α-germanium selenide (Pnma, #62), +1.5% uniaxial strain along [001]
functional: HSE06 hybrid DFT
theoretical direct band gap: 1.438 eV
experimental value: unstrained GeSe (Pnma): smallest direct gap = 1.15 eV (single crystal, room-temperature absorption)

orthorhombic Hf₂ZrSiO₈ (Pmm2, #25), on the lattice of Hf2ZrTiO8
functional: HSEsol
theoretical direct band gap: 2.821 eV